First-principles data

| Formula | Space group | Case | experiment | Functional | Remark | Result |
|---|---|---|---|---|---|---|
| InCuO | P4_322 | - | - | PBEsol | - | elastic constant C44 7.91 GPa; Poisson's ratio (Hill average) 0.469; longitudinal speed of sound in a polycrystal 2.969 km/s; transverse speed of sound in a polycrystal 0.714 km/s; elastic Debye temperature 92.97 K |
| AlNiCu | P3m1 | - | - | EAM (force field) | doubtful: it relaxed to a cell whose proportions differ from the given one's by over 8% | elastic constant C44 20.79 GPa; Poisson's ratio (Hill average) 0.336; longitudinal speed of sound in a polycrystal 3.980 km/s; transverse speed of sound in a polycrystal 1.978 km/s; elastic Debye temperature 280.3 K |
| NaLaPb2O6 | P4/mmm | - | - | MACE-MPA-0 (machine-learned potential) | - | elastic constant C44 37.73 GPa; Poisson's ratio (Hill average) 0.317; longitudinal speed of sound in a polycrystal 5.060 km/s; transverse speed of sound in a polycrystal 2.618 km/s; elastic Debye temperature 351.3 K |
| rock-salt LuS | Fm-3m | - | - | r2SCAN | - | elastic constant C44 25.77 GPa; Poisson's ratio (Hill average) 0.301; longitudinal speed of sound in a polycrystal 4.512 km/s; transverse speed of sound in a polycrystal 2.409 km/s; elastic Debye temperature 299.0 K |
| InGaSe3 | P63/mmc | - | - | PBE | doubtful | elastic constant C44 24.58 GPa; Poisson's ratio (Hill average) 0.362; longitudinal speed of sound in a polycrystal 3.754 km/s; transverse speed of sound in a polycrystal 1.745 km/s; elastic Debye temperature 197.8 K |
| In2GaPSb2 | P3m1 | - | - | PET-OMat-S (machine-learned potential) | - | elastic constant C44 19.80 GPa; Poisson's ratio (Hill average) 0.278; Vickers hardness (empirical estimate) 3.451 GPa; longitudinal speed of sound in a polycrystal 3.803 km/s; transverse speed of sound in a polycrystal 2.110 km/s; elastic Debye temperature 222.9 K |
| Rb2LiInCl6 | P4/mmm | in the unit cell of Cs2LiInCl6 | - | PET-OMat-S (machine-learned potential) | - | elastic constant C44 1.04 GPa |
| fcc palladium | - | - | C44 71.73 GPa (cubic, single crystal, 300 K) | PBEsol | - | elastic constant C44 77.80 GPa |
| B1 hafnium nitride | - | - | C44 150 GPa (295 K, neutron scattering), Poisson's ratio 0.25 (cubic), Debye temperature 421 K (B1, calorimetric, computed per mole of metal atoms, not per mole of all atoms, low-temperature specific heat) | r2SCAN | - | elastic constant C44 127.7 GPa; Poisson's ratio (Hill average) 0.258; longitudinal speed of sound in a polycrystal 6.099 km/s; transverse speed of sound in a polycrystal 3.485 km/s; elastic Debye temperature 511.2 K |
| W (tungsten) | Im-3m | - | C44 160.6 GPa (single crystal), Poisson's ratio 0.28 (polycrystal, 295 K), longitudinal speed of sound 5.22 km/s (polycrystal, 295 K), transverse speed of sound 2.89 km/s (polycrystal, 295 K), Debye temperature 388 K (bcc, 0 K, calorimetric) | PBE | - | elastic constant C44 153.7 GPa; Poisson's ratio (Hill average) 0.283; longitudinal speed of sound in a polycrystal 5.224 km/s; transverse speed of sound in a polycrystal 2.872 km/s; elastic Debye temperature 378.0 K |
| YSc2N3 | P-3m1 | - | - | MACE-MPA-0 (machine-learned potential) | - | elastic constant C44 145.4 GPa |
| BiRuFe2O6 | R3 | - | - | SevenNet-l3i5 (machine-learned potential) | - | elastic constant C44 39.29 GPa |
| BaCaSn2O6 | P4/mmm | - | - | SevenNet-0 (machine-learned potential) | - | elastic constant C44 59.39 GPa; Poisson's ratio (Hill average) 0.275; longitudinal speed of sound in a polycrystal 6.234 km/s; transverse speed of sound in a polycrystal 3.471 km/s; elastic Debye temperature 476.9 K |
| Co2OS | R3m | - | - | PET-OMat-S (machine-learned potential) | doubtful: it relaxed to a cell whose proportions differ from the given one's by over 8% | elastic constant C44 57.05 GPa; Poisson's ratio (Hill average) 0.327; longitudinal speed of sound in a polycrystal 5.694 km/s; transverse speed of sound in a polycrystal 2.886 km/s; elastic Debye temperature 412.7 K |
| AuGaBi2 | P3m1 | - | - | PET-OMat-S (machine-learned potential) | - | elastic constant C44 1.95 GPa; Poisson's ratio (Hill average) 0.457; longitudinal speed of sound in a polycrystal 2.220 km/s; transverse speed of sound in a polycrystal 0.628 km/s; elastic Debye temperature 66.13 K |
| Cd2HgZnSe4 | P3m1 | - | - | Stillinger-Weber (force field) | - | elastic constant C44 22.47 GPa; Poisson's ratio (Hill average) 0.295; longitudinal speed of sound in a polycrystal 3.811 km/s; transverse speed of sound in a polycrystal 2.053 km/s; elastic Debye temperature 229.1 K |
| Au4MgGe | P-6m2 | - | - | SevenNet-l3i5 (machine-learned potential) | - | elastic constant C44 2.44 GPa; Poisson's ratio (Hill average) 0.475 |
| Mn3Ir3Sn2 | P4mm | - | - | PET-OMat-S (machine-learned potential) | - | elastic constant C44 89.43 GPa |
| B2 cobalt aluminide | Pm-3m | - | Debye temperature 630 K (calorimetric, adiabatic low-temperature calorimetry) | PBE | - | elastic constant C44 142.5 GPa; Poisson's ratio (Hill average) 0.247; longitudinal speed of sound in a polycrystal 7.298 km/s; transverse speed of sound in a polycrystal 4.229 km/s; elastic Debye temperature 617.8 K |
| ScGaAs2 | R-3m | - | - | PET-MAD-S 1.6 (machine-learned potential) | - | elastic constant C44 17.56 GPa; Poisson's ratio (Hill average) 0.377; longitudinal speed of sound in a polycrystal 4.659 km/s; transverse speed of sound in a polycrystal 2.068 km/s; elastic Debye temperature 256.7 K |
| In6As5Sb | P3m1 | - | - | PBEsol | doubtful | elastic constant C44 22.08 GPa; Poisson's ratio (Hill average) 0.353; Vickers hardness (empirical estimate) 2.594 GPa; longitudinal speed of sound in a polycrystal 3.675 km/s; transverse speed of sound in a polycrystal 1.751 km/s; elastic Debye temperature 190.3 K |
| Nb3Al3C5 | P63/mmc | - | - | SevenNet-0 (machine-learned potential) | - | elastic constant C44 101.4 GPa; Poisson's ratio (Hill average) 0.289; longitudinal speed of sound in a polycrystal 7.848 km/s; transverse speed of sound in a polycrystal 4.271 km/s; elastic Debye temperature 626.8 K |
| HgZnSe2 | P3m1 | - | - | SevenNet-0 (machine-learned potential) | - | elastic constant C44 12.56 GPa; Poisson's ratio (Hill average) 0.362; longitudinal speed of sound in a polycrystal 3.184 km/s; transverse speed of sound in a polycrystal 1.480 km/s; elastic Debye temperature 165.1 K |
| SbAlSe2Te | R3m | - | - | PET-OMAD-S+D3(BJ) (machine-learned potential) | - | elastic constant C44 22.61 GPa; Poisson's ratio (Hill average) 0.304 |
| BaSrTa2O6 | P4/mmm | - | - | PET-OMat-S (machine-learned potential) | - | elastic constant C44 50.51 GPa |
| Y2ScAlO6 | P4/mmm | - | - | MACE-MPA-0 (machine-learned potential) | - | elastic constant C44 87.53 GPa; Poisson's ratio (Hill average) 0.247; longitudinal speed of sound in a polycrystal 7.926 km/s; transverse speed of sound in a polycrystal 4.595 km/s; elastic Debye temperature 671.3 K |
| InScN2 | P3m1 | - | - | PET-OMat-S (machine-learned potential) | - | elastic constant C44 49.01 GPa; Poisson's ratio (Hill average) 0.326; longitudinal speed of sound in a polycrystal 6.183 km/s; transverse speed of sound in a polycrystal 3.140 km/s; elastic Debye temperature 422.1 K |
| ScCdInO4 | R3m | - | - | SevenNet-l3i5+D3(BJ) (machine-learned potential) | - | elastic constant C44 26.18 GPa; Poisson's ratio (Hill average) 0.382; longitudinal speed of sound in a polycrystal 5.688 km/s; transverse speed of sound in a polycrystal 2.490 km/s; elastic Debye temperature 347.6 K |
| Ti2S3Te | R-3m | - | - | SevenNet-l3i5 (machine-learned potential) | - | elastic constant C44 24.67 GPa; Poisson's ratio (Hill average) 0.311; longitudinal speed of sound in a polycrystal 4.173 km/s; transverse speed of sound in a polycrystal 2.186 km/s; elastic Debye temperature 261.2 K |
| t-hafnium oxide | - | - | HfO2 (phase not stated): Poisson's ratio 0.25 (bulk value) | PET-OMat-S (machine-learned potential) | - | elastic constant C44 12.72 GPa; Poisson's ratio (Hill average) 0.359 |
| BaCdF4 | R-3m | - | - | PET-MAD-S 1.6 (machine-learned potential) | - | elastic constant C44 30.01 GPa; Poisson's ratio (Hill average) 0.420; longitudinal speed of sound in a polycrystal 4.103 km/s; transverse speed of sound in a polycrystal 1.522 km/s; elastic Debye temperature 203.2 K |
| beta-magnesium arsenide | - | - | - | PET-OMat-S (machine-learned potential) | - | elastic constant C44 22.59 GPa; Poisson's ratio (Hill average) 0.319; longitudinal speed of sound in a polycrystal 4.892 km/s; transverse speed of sound in a polycrystal 2.521 km/s; elastic Debye temperature 301.9 K |